DFT results

## hcp Ti
hybrid DFT (HSE06) results
V/N: 17.2 Å³/atom
experiment: volume 17.66 Å³/atom (diffraction)

## YTlTe2 in R-3m, No. 166
DFT (PBEsol) results
V/N: 32.9 Å³/atom

## Al2PAs in R-3m, +0.8% biaxial strain in the (0001) plane
hybrid DFT (HSE06) results
V/N: 17.2 Å³/atom

## Pb3S2Se in Immm, No. 71
optB88-vdW results
V/N: 28.5 Å³/atom